LiMgPdSn (F-43m) | DFT-PBEsol | cell volume per atom 17 Å^3/atom; vs experiment: volume 16.54 Å³/atom (diffraction)
TaRuRhCu (P4mm) | WC | cell volume per atom 14 Å^3/atom
RuPdSi2 (P4/mmm) | PET-OMat-S (machine-learned potential) | cell volume per atom 13 Å^3/atom
ordered Hf0.75Ti0.25B2 (P6/mmm) | DFT (LDA) | cell volume per atom 9 Å^3/atom